First-principles data

crystal & space group & case & measured & method & calculated band gap E$_g$ [eV] \\
\hline
NiC$_4$O$_4$ & Pa$\bar{3}$, cubic & - & - & GW (G0W0 from r²SCAN) & 6.38 \\
L11 NiCu & R-3m & - & - & DFT-r2SCAN & 0.00 \\
Ca3WO6 & P21/c & - & band gap = 3.6 eV (powder, diffuse reflectance) & DFT-HSE06 & 4.70 \\
Mg$_{31}$RuC$_{48}$ & Cm, monoclinic & - & - & DFT-HSE06 & 1.80 \\
Ca$_2$MnTaO$_6$ & P$\bar{1}$, triclinic & - & - & DFT-HSE06 & 2.99 \\
Pb15CrTe16 & Im-3m & - & - & HSEsol & 0.00 \\
zincblende CuI & - & - & band gap = 2.95 eV (sphalerite, 298 K, direct) & DFT-HSE06 & 2.67 \\
Ca2Bi10O17 & P1 & - & - & DFT-HSE06 & 3.47 \\
W3Ir29 & Pm-3m & no spin & - & DFT-r2SCAN & 0.00 \\
K$_2$PdC$_2$ & P$\bar{3}$m1, trigonal & - & optical gap = 2.55 eV (at the absorption edge's inflection point, at an unstated temperature, by diffuse reflectance, on a powder) & DFT-HSE06 & 2.29 \\
Bi2CuO4 & P4/ncc & - & band gap = 1.7 eV & DFT-PBEsol & 0.49 \\
rhombohedral LaOF & - & - & - & DD-r²SCANH with spin-orbit coupling & 7.22 \\